Computed values

ScCoO3 (scandium cobalt oxide) (space group R-3c, rhombohedral)
functional: PET-OMat-S (machine-learned potential)
remark: without LO-TO splitting
top zone-centre optical mode: 709 cm⁻¹

Y3CCl5 (space group P-62m, hexagonal)
functional: SevenNet-l3i5 (machine-learned potential)
remark: without LO-TO splitting
top zone-centre optical mode: 315 cm⁻¹

L12 PtNi3 (space group Pm-3m, cubic), P = 2 GPa
functional: PET-OMat-S (machine-learned potential)
remark: without LO-TO splitting
top zone-centre optical mode: 260 cm⁻¹

Sc3InGa2N6 (space group P3m1), -1.2% biaxial strain in the (0001) plane
functional: r²SCAN
remark: without LO-TO splitting
top zone-centre optical mode: 695 cm⁻¹

Ag-Bi compound Ag2Bi (space group P6/mmm, hexagonal)
functional: GGA-PBE
remark: without LO-TO splitting
top zone-centre optical mode: 120 cm⁻¹

cubic K2SiF6 (space group Fm-3m)
functional: GGA-PBEsol
remark: without LO-TO splitting
top zone-centre optical mode: 717 cm⁻¹
observed: highest zone-centre phonon 740 cm⁻¹ (powder, infrared absorption in Nujol mull)

ordered Cd0.5Zn0.5Se0.5Te0.5 (space group P3m1, trigonal), ε_[11-20] = +0.8%, uniaxial
functional: SevenNet-0 (machine-learned potential)
remark: without LO-TO splitting
top zone-centre optical mode: 178 cm⁻¹

beta-silicon nitride, ε_[1-100] = -1%, uniaxial
functional: CHGNet 0.3.0 (machine-learned potential)
remark: without LO-TO splitting
top zone-centre optical mode: 945 cm⁻¹
observed: unstrained Si3N4 (beta, P63/m): highest zone-centre phonon 1045 cm⁻¹ (ceramic, 300 K, micro-Raman)